Simulation summary

Calculations on Rh3Cu3Al2 in R-3m (at 4 GPa) with PBE yield an atomic volume of 13.3 Å^3/atom.
With GFN1-xTB (tight binding), we obtain for 2H-SiC in P63mc (+2% biaxial strain in the (11-20) plane) an atomic volume of 11.7 Å^3/atom. When unstrained SiC (P63mc) is measured, the volume is 10.34 Å³/atom (diffraction).
With PBE, we obtain for HfCo2 intermetallic in Fd-3m (at 12 GPa) an atomic volume of 12.8 Å^3/atom. In experiments on HfCo2 (Fd-3m) at ambient pressure, the volume is 13.68 Å³/atom (diffraction).
With SevenNet-l3i5 (machine-learned potential), we obtain for ordered Ti0.5Zr0.5O2 in Cmmm an atomic volume of 12.0 Å^3/atom.
Calculations on ordered HfS0.5Se1.5 in P-3m1 (P-3m1 order with 12% unlike pairs) with PBE+D3(BJ) yield an atomic volume of 23.5 Å^3/atom.
Calculations on the cadmium zinc sulfide Cd2ZnS3 in I-4m2 (+2% uniaxial strain along [100]) with LDA yield an atomic volume of 22.0 Å^3/atom.
With PBEsol, we obtain for Pb2Se2VO8Cl in P21 an atomic volume of 15.5 Å^3/atom. In the lab, it shows a volume of 15.75 Å³/atom (293 K, diffraction).
Calculations on TeSe in P3221 (-0.8% biaxial strain in the (0001) plane) with PBE+D3(BJ) yield an atomic volume of 27.6 Å^3/atom.
With LDA, we obtain for GeSi2 in I-4m2 an atomic volume of 20.7 Å^3/atom.
Calculations on Ga3PAs2 in Imm2 with PBE yield an atomic volume of 22.7 Å^3/atom.
With PBE, we obtain for In2AuBi intermetallic in F-43m an atomic volume of 26.0 Å^3/atom.
Calculations on GeCr4O7 in P63 with PBE+U yield an atomic volume of 11.5 Å^3/atom.
With r2SCAN, we obtain for Zn3CdSe2Te2 in Pm (at 1.5 GPa) an atomic volume of 26.2 Å^3/atom.
With PBEsol, we obtain for the indium gallium nitride InGa5N6 in R3 an atomic volume of 12.0 Å^3/atom.
Calculations on HfTiO4 in Pmmm (+1.5% uniaxial strain along [010]) with PET-OMat-S (machine-learned potential) yield an atomic volume of 11.9 Å^3/atom.
With PBE+U, we obtain for DyV3B4O12 in R32 an atomic volume of 10.4 Å^3/atom.
With MACE-MPA-0 (machine-learned potential), we obtain for GeSiO3 in Amm2 an atomic volume of 12.6 Å^3/atom.
With GFN1-xTB (tight binding), we obtain for hcp Ti an atomic volume of 18.2 Å^3/atom. In experiments on it, the volume is 17.64 Å³/atom (diffraction).
Calculations on the lanthanum tantalum oxide LaTaO4 in P-4m2 with MACE-MPA-0+D3(BJ) (machine-learned potential) yield an atomic volume of 12.4 Å^3/atom. When LaTaO4 (Cmc21) is measured, the volume is 13.61 Å³/atom (diffraction).
Calculations on the lanthanum bismuth ruthenium oxide LaBiRu2O6 in R32 (at 7.5 GPa) with PBEsol yield an atomic volume of 11.6 Å^3/atom.
Calculations on LaY3Pt4Bi4 intermetallic in Cm (+1.2% biaxial strain in the (001) plane) with PBEsol yield an atomic volume of 25.5 Å^3/atom.
With revPBE+D3(BJ), we obtain for cubic BiRb3 an atomic volume of 46.1 Å^3/atom.
With LDA, we obtain for CuNiBC in Amm2 an atomic volume of 8.1 Å^3/atom.
With r2SCAN, we obtain for B2 AlRu in Pm-3m (+3% biaxial strain in the (001) plane) an atomic volume of 13.7 Å^3/atom. As measured, unstrained AlRu (Pm-3m) has a volume of 13.39 Å³/atom (diffraction).
With SevenNet-l3i5 (machine-learned potential), we obtain for the molybdenum manganese oxide MoMn3O8 in P2/m (+2% biaxial strain in the (001) plane) an atomic volume of 10.8 Å^3/atom.
Calculations on the barium copper selenide Ba2CuSe3 in P-6 (at 4.5 GPa) with r2SCAN yield an atomic volume of 34.4 Å^3/atom.
With PBEsol, we obtain for Th2Co17 intermetallic in R-3m (-1.5% uniaxial strain along [11-20]) an atomic volume of 12.3 Å^3/atom.
With PBE, we obtain for KSn2 intermetallic in Fd-3m an atomic volume of 32.6 Å^3/atom.
With r2SCAN, we obtain for TaAg intermetallic in Cmmm an atomic volume of 17.5 Å^3/atom.
Calculations on Ag5In4Sn in Cm with r2SCAN yield an atomic volume of 21.6 Å^3/atom.
With PBEsol, we obtain for the lead indium niobium oxide Pb2InNbO6 in Amm2 an atomic volume of 14.3 Å^3/atom.
Calculations on In in Im-3m (+2% uniaxial strain along [111]) with MS2 yield an atomic volume of 25.6 Å^3/atom. Experimentally, unstrained In (I4/mmm) has a volume of 25.49 Å³/atom (diffraction).